RbFeF4 (Pbcm): calculated and measured properties

Volume
- calculated, r2SCAN+U: 15.3 Å³/atom
- calculated, r2SCAN+rVV10: 14.89 Å³/atom
- lab: 15.10 Å³/atom (diffraction)